| Crystal | Symmetry | Case | Theory | Remark | Result | measured |
|---|---|---|---|---|---|---|
| Ag3CuZr2Si4 | #21 | - | optPBE-vdW | - | density of states within about 0.4 eV of the Fermi level 0.337 states/eV per atom; energy of mixing from ZrCu2Si2 and ZrAg2Si2 in the I4/mmm structure 19.88 meV/atom | - |
| CdRaSbF | #129 | neutral antimony vacancy defect, 32-atom cell, chemical potentials of the pure elements | PBEsol | doubtful | defect formation energy 1.42 eV | - |
| PdV5(1 0 0) surface | #12 | 4.4 Å thick layer | PBEsol | - | surface energy 3.26 J/m² | - |
| SrCa2ZnN | Pmmm | O substituting for N, 1 in 6 | HSE06 | - | substitution energy -4.08 eV | - |
| ZnAgPd3 | #12 | lithium substituting for silver, 1 in every 6 substituted | r2SCAN | - | density of states within about 0.4 eV of the Fermi level 0.385 states/eV per atom | - |
| Al5Rh6Mn(0 1 0) surface | #65 | 18.9 Å thick layer | PBEsol | - | surface energy 2.20 J/m² | - |
| Co3Ru2(1 0 0) surface | #12 | 3.6 Å thick layer | PBEsol | - | work function 4.88 eV | - |
| LuPO4 | #125 | - | PBEsol | - | elastic constant C44 120.5 GPa; Poisson's ratio (Hill average) 0.274; longitudinal speed of sound in a polycrystal 6.413 km/s; transverse speed of sound in a polycrystal 3.577 km/s; elastic Debye temperature 543.8 K | LuPO4 (I41/amd): Poisson's ratio 0.31 (Hill average of elastic constants measured by Brillouin scattering), longitudinal speed of sound 6.4 km/s (as a Hill average, from the elastic constants), transverse speed of sound 3.351 km/s (single crystal, Hill average of earlier measured single-crystal elastic constants), Debye temperature 495.1 K (single crystal, from elastic constants) |
| Ir2LaB2C(1 0 0) surface | #139 | 7.7 Å thick layer | HSE06 | doubtful: it includes the strain energy of another functional's geometry | surface energy 2.08 J/m² | - |
| CsBr3 | R-3m | (11-20) surface, 9.6 Å film | HSE06 | - | calculated band gap 2.96 eV | - |
| ZnCdMg2Se4(1 0 0) surface | #121 | 8.9 Å thick layer | HSE06 | - | mean distance to the nearest neighbour 2.443 Å; distance between the film's outermost nuclei 9.363 Å; shortest distance between two atoms 2.328 Å | - |
| Al3TeSe3 | #6 | - | PET-OMat-S (machine-learned potential) | doubtful: it includes the strain energy of another functional's geometry | energy of mixing from Al3Se4 and Al3Te4 in the R-3m structure 17.22 meV/atom | - |
| Si5C | P2/m | neutral Si vacancy (site 5 of 5), 48-atom cell, Si-rich | SG4 | doubtful: it includes the strain energy of another functional's geometry | defect formation energy 1.18 eV | - |
| Ni2Pt2Fe(11-20) surface | #160 | 6.6 Å thick layer | optB88-vdW | - | density of states within about 0.2 eV of the Fermi level 1.380 states/eV per atom; spin polarisation near the Fermi level -59.26 %; largest spin moment on one atom 3.167 μB | - |
| Ca3N2(11-20) surface | #164 | 11.5 Å thick layer | r2SCAN | - | surface energy 1.14 J/m² | - |
| Ga2In5Sb7 | #22 | cadmium substituting for indium (site 2 of 3), x_Cd = 20% | PBEsol | - | density of states within about 0.4 eV of the Fermi level 0.412 states/eV per atom | - |
| CrMo4W4(1 1 0) surface | #69 | 8.0 Å thick layer | r2SCAN | - | work function 4.09 eV | - |
| Ga4AgAu3Y2 | #115 | neutral gold-on-gallium antisite (site 3 of 3), calculated in a cell of 30 atoms | r2SCAN | - | density of states within about 0.4 eV of the Fermi level 0.421 states/eV per atom | - |
| Ga2PAs | Pmc21 | - | r2SCAN | - | lattice constant a 3.932 Å; lattice constant b 7.867 Å; lattice constant c 11.10 Å | - |
| SnSrO3 | #167 | silver substituting for strontium, x_Ag = 25% | PBEsol+D3(BJ) | - | net spin moment of the cell 0.998 μB | - |
| Pt2La7Te2 | #44 | potassium substituting for lanthanum (3-fold site), 1 in every 21 substituted | r²SCAN+SOC | doubtful: it includes the strain energy of another functional's geometry | substitution energy 1.07 eV | - |
| YPd2Ga | Pnma | (100) surface, 10.9 Å film | MVS | - | density of states within about 0.2 eV of the Fermi level 0.604 states/eV per atom | - |
| Ge2PtS2Te2 | #12 | 2D sheet, layer count 2 | r²SCAN+D3(BJ) | - | ionization potential 5.82 eV | - |
| Ta2Te5Se3 | #6 | - | HLE17 | - | density of states within about 0.4 eV of the Fermi level 0.328 states/eV per atom | - |